DFT results

compound & space group & system & method & result & experiment \\
\hline
SrMg2N2 & P-3m1 & - & r²SCAN & theoretical min. direct gap 2.42 eV & - \\
Ge3As2O9 & P6_3/m & - & HSE06+D3 & total magnetic moment per atom 0.00 μB per atom & - \\
Cr2GaC MAX phase & - & - & PBEsol, Reuss's bound at 300 K & PBEsol-calculated K_Reuss at room temperature 182.3 GPa & bulk modulus = 188 GPa (powder, synchrotron XRD in a diamond anvil cell to 50 GPa) \\
Ag2CdSiSeS3 & Cm & - & HSE06 with spin-orbit coupling & offset of the lowest direct bandgap above the fundamental bandgap (HSE06 hybrid functional with spin–orbit interaction) 0.14 eV; spin–orbit lowering of the HSE06 gap Eg 0.01 eV & - \\
Sc3GeS2 & C2/m & - & r²SCAN & density 3.97 g/cm^3; energy relative to the most stable decomposition products 7 meV/atom; density of states at the Fermi energy 0.29 per eV per atom & - \\
Cu2BeSiTe4 & I-4 & temperature: 300, bands: hse06, carriers: holes, doping: 19 & strained cells' stresses (r2SCAN) & longitudinal elastic stiffness given to AMSET 103 GPa & - \\
Sr6BiAl(BO3)6 & R-3 & - & HSE & theoretical min. direct gap 5.60 eV; density 4.65 g/cm^3; energy relative to the most stable decomposition products 2 meV/atom & - \\
Ga2SnTe & I-42d & - & HSE & theoretical energy band gap 0.60 eV & - \\
Bi3ScSe6 & P2_1/m & - & r2SCAN+rVV10 & formation enthalpy -0.74 eV atom⁻¹ & - \\
SrWN3 & P1 & - & r²SCAN & density 7.25 g/cm^3; energy relative to the most stable decomposition products 51 meV/atom; atomisation energy per atom 5.65 eV atom⁻¹ & - \\
Zr4AlN2 & Cmcm & (110) surface & r²SCAN & work function Φ 2.97 eV & - \\
MgCdO2 & R-3m & - & HSE & total magnetic moment per atom 0.00 μB per atom & - \\